Simulation summary

* ZrGeO4 (I41/amd): HSE06 atomic volume 12 Å3/atom; vs measured: ZrGeO4 (I41/a): volume 10.41 Å³/atom (diffraction)
* ScSbS3 (Pnma): DD-r2SCANH with spin-orbit coupling Eg^dir − Eg (DD-r2SCANH) 0.08 eV
* Na4ZnP2 (R-3m): r2SCAN+rVV10 incompressibility 27 GPa
* MgMoO4 (F-43m): DD-r2SCANH with spin-orbit coupling Eg^dir − Eg (DD-r2SCANH) 0.22 eV
* PdPt4S5 (P42/mmc): r2SCAN formation energy from the elements -0.5 eV per atom
* Lu3CdO (Pm-3m), spin-orbit: if heavy: Ziman's formula (on r2SCAN's electron-phonon coupling, with PBEsol's spin-orbit correction) (1/ρ)(dρ/dT) of the phonon-limited resistivity at room temperature in r2SCAN with any SOC correction 0.371 % per K
* TbAu3In2 (P63/mmc): r2SCAN (remark: 4f moments left out) magnetic moment per atom 0.0 μB/atom
* Cu7TlS (P4/nmm): r2SCAN+rVV10 ρ_calc 8.87 g cm⁻³, energy above the convex hull of competing phases 32 meV/atom, atomisation energy per atom 3.90 eV per atom, Fermi-level density of states 0.28 per eV per atom
* Mg3ZnO4 (Pm-3m): strained cells' stresses (r2SCAN) input longitudinal modulus for the AMSET calculation 331 GPa
* Al3Ti4Ta2NbO20 (Pnc2): r2SCAN ρ_calc 5.70 g cm⁻³, energy above the convex hull of competing phases 35 meV/atom, atomisation energy per atom 6.82 eV per atom
* AuGaO2 (R-3m), temperature: 300: Boltzmann equation in the hybrid HSE06 orientationally averaged κph at room temperature from the BTE with HSE06 force constants 23.47 W/mK, phonon thermal conductivity κph in the direction where it is lowest, from the Boltzmann equation with HSE06 at room temperature 19.83 W/mK, κph anisotropy ratio (max/min, 300 K, HSE06-BTE) 1.55, avg. phonon linewidth/frequency (300 K, BTE, HSE06) 1.50 %, ratio of coherences' conductivity κC to total lattice thermal conductivity at room temperature (Boltzmann equation, HSE06) 1.00 %
* Heusler LiPd2Ga: r2SCAN transport spin polarization (negative if minority spins dominate) 0.00 %
* Ti3BeB4C (Amm2): r2SCAN ρ_calc 4.46 g cm⁻³, energy above the convex hull of competing phases 90 meV/atom, atomisation energy per atom 6.45 eV per atom, Fermi-level density of states 0.12 per eV per atom
* Sc2ZnC2 (I4/mmm): r2SCAN shear modulus μ 75 GPa, Young's modulus (Y) 188 GPa
* Mn5Fe2H13 (R3m): r2SCAN atomic volume 7 Å3/atom
* ordered LiAs0.5P0.5 (P21/c): r2SCAN ρ_calc 2.94 g cm⁻³, energy above the convex hull of competing phases 21 meV/atom, atomisation energy per atom 2.93 eV per atom
* CaMgZn4Al4Ge4 (P-3m1): r2SCAN ρ_calc 4.36 g cm⁻³, energy above the convex hull of competing phases 24 meV/atom, atomisation energy per atom 3.03 eV per atom, Fermi-level density of states 0.11 per eV per atom
* BeW6O12 (R-3): r2SCAN ρ_calc 9.34 g cm⁻³, energy above the convex hull of competing phases 20 meV/atom, atomisation energy per atom 6.63 eV per atom
* LiSrAl2(010) surface (Cmcm): r2SCAN+rVV10 E_surf 0.6 J m-2
* Sr2PtSb2 (Cmc21): r2SCAN atomic volume 30 Å3/atom
* CaSn2S2 (P-3m1), wavelength: 980, thickness: 1500, diameter: 20, bias: 2, gap: HSE06, bands: hse06: AMSET (on HSE06's bands) electron mobility in the photodiode 706.9 cm² V⁻¹ s⁻¹, μp in the photodiode 436.2 cm² V⁻¹ s⁻¹
* rutile HfO2 (P42/mnm): PBEsol incompressibility 222 GPa; vs measured: HfO2 (PbCl2 type, Pnma): bulk modulus 340 GPa
* Sc3ZrN3 (Cm), spin-orbit: if heavy: isotropic Eliashberg theory in r2SCAN Tc from the isotropic Eliashberg equations using r2SCAN with any SOC correction applied 2.5 K
* Pd2Pt (Pnma): optB86b-vdW formation energy from the elements 0.0 eV per atom
* CuNi4O5 (P-1): r2SCAN+U magnetic moment per atom 0.0 μB/atom
* LiW2O4IBr4 (P-1): r2SCAN+rVV10 magnetic moment per atom 0.0 μB/atom
* ZnGa4As4S (Cm): HSE06 calculated band gap Eg 1.6 eV
* TiAl5(10-10) surface (P6322): r2SCAN E_surf 1.3 J m-2
* Ba3SnS (Pnma): HSEsol calculated minimum direct band gap 1.08 eV, ρ_calc 4.61 g cm⁻³, energy above the convex hull of competing phases 32 meV/atom
* Li4CuAgSb2(100) surface (P2/m): r2SCAN+rVV10 work function 2.3 eV
* MnSe (P63/mmc): r2SCAN, at 300 K with vibrations r2SCAN volume at room temperature including vibrational effects 20.16 Å3/atom; vs measured: MnSe (P63mc): volume 24.70 Å³/atom (diffraction)
* Hf2Ti3NbC2N4 (P-3m1): PBEsol formation energy from the elements -1.5 eV per atom